Calculated properties

HfZrSe2Te2, sheet, +2.4% biaxial strain in its plane
functional: DFT (LDA)
calculated band gap: 0.0 eV

C15 Mg2La
functional: MS2
calculated band gap: 0.0 eV
expt.: band gap 0 eV (C15, a metal, no gap)

Ag3 Sb1 in Pmm2, No. 25, +2% strain along the [001] axis, no transverse cell relaxation
functional: r2SCAN+rVV10
calculated band gap: 0.0 eV
expt.: unstrained Ag3 Sb1 (phase not stated): band gap 0 eV (metallic, no gap)

P2 Pb1 Si1 in R3m, No. 160, at 3 GPa
functional: rev-vdW-DF2
calculated band gap: 0.0 eV

ZB GaAs
functional: PW91
remark: doubtful: the gap is so narrow that the bands may be crossed or inverted
calculated band gap: 0.1 eV
expt.: band gap 1.42 eV (cubic, direct)

SrTiN2 in P4/nmm, at 5 GPa
functional: DFT-HSE06
calculated band gap: 1.8 eV
expt.: SrTiN2 (P4/nmm) at ambient pressure: band gap 1.63 eV (polycrystal, optical absorption edge)

antiperovskite Sc3InN in Pm-3m, No. 221, (001) plane strained biaxially by -1.5%
functional: r2SCAN+SOC
calculated band gap: 0.0 eV

O8 Si2 Sn1 Ti1 in Pmmm, No. 47
functional: RPBE
calculated band gap: 1.2 eV

MgPb4SSe4 in I4mm, +1.6% biaxial strain in the (110) plane
functional: DFT-PBE
calculated band gap: 0.8 eV

Be1 Se2 Zn1 in R3m, No. 160
functional: DFT-PBE
calculated band gap: 2.2 eV

zinc-blende CdTe, under uniaxial strain of -0.5% in the [001] direction
functional: DFT-HSE06
calculated band gap: 1.2 eV
expt.: unstrained CdTe (zinc blende, F-43m): band gap 1.5 eV

SnSiO4 in Cmmm
functional: GW (G0W0 from LDA)
calculated band gap: 4.3 eV

wurtzite SiC, initial structure: wurtzite
functional: DFT-HSE06
calculated band gap: 3.2 eV
expt.: band gap 3.3 eV (2H)

Hf1 N5 Ti4 in I4/m, No. 87, under uniaxial strain of +2% in the [001] direction
functional: DFT-PBE
calculated band gap: 0.0 eV

Mo1 S2 Se2 Ti1 in P3m1, No. 156, in the WMoS2Se2 lattice
functional: PBE+D3(BJ)
calculated band gap: 0.0 eV

NaMgF3 in Pnma, +3% uniaxial strain along [100]
functional: HSE03
calculated band gap: 8.8 eV

Fe1 S1 in F-43m, No. 216
functional: DFT-PBEsol
calculated band gap: 0.0 eV
expt.: Fe1 S1 (P-62c): band gap 0.1 eV (p-type)

corundum-type Ga2O3, under uniaxial strain of +1.2% in the [0001] direction
functional: DFT-PBE
calculated band gap: 2.3 eV
expt.: unstrained Ga2O3 (α, corundum, R-3c): band gap 5.1 eV

Nb2O5 in I4/mmm
functional: DFT-PBE
calculated band gap: 1.1 eV
expt.: Nb2O5 (amorphous): band gap 3.4 eV

c-BP
functional: PBE0
calculated band gap: 2.6 eV
expt.: band gap 2.0 eV (298 K)

B2 Ca1 O6 Sn1 in R-3, No. 148, at 3 GPa
functional: PBE0@PBE
calculated band gap: 6.8 eV

WMoO6 in Imma, +3% biaxial strain in the (001) plane
functional: HSE06@PBE
calculated band gap: 1.7 eV

SnGe4STe4 in R3m
functional: DFT-PBE
calculated band gap: 0.5 eV

Bi1 Pb1 Sb1 Sn1 in R3m, No. 160, in the PbSnAsBi lattice
functional: LAK
calculated band gap: 0.0 eV

YLuAl2O6 in P-3m1
functional: HSE06@PBE
calculated band gap: 5.4 eV

Sc2 Se1 Te2, nanosheet, uniaxial ΔL/L_0 = -2.4% along the in-plane direction orthogonal to a shortest lattice vector
functional: GLLB-SC
calculated band gap: 1.1 eV

MoSi2-type TaNi2, at 9 GPa
functional: DFT-PBE
calculated band gap: 0.0 eV

Ca1 Nb2 O6 Sr1 in Fm-3m, No. 225, in the SrCaTi2O6 lattice
functional: DFT-HSE06
calculated band gap: 0.0 eV

Cs5AgTe3 in P-62m
functional: DFT-PBE
calculated band gap: 1.0 eV

O3 Sc2 in R3m, No. 160
functional: DFT (LDA)
calculated band gap: 2.8 eV
expt.: O3 Sc2 (Ia-3): band gap 6.0 eV (approximate)

O4 S1 Sn1 in Cmmm, No. 65
functional: DFT-PBE
calculated band gap: 0.0 eV

S2 Sn1 in P6_222, No. 180
functional: DFT-HSE06
calculated band gap: 1.8 eV
expt.: S2 Sn1 (hexagonal, P-3m1): band gap 2.3 eV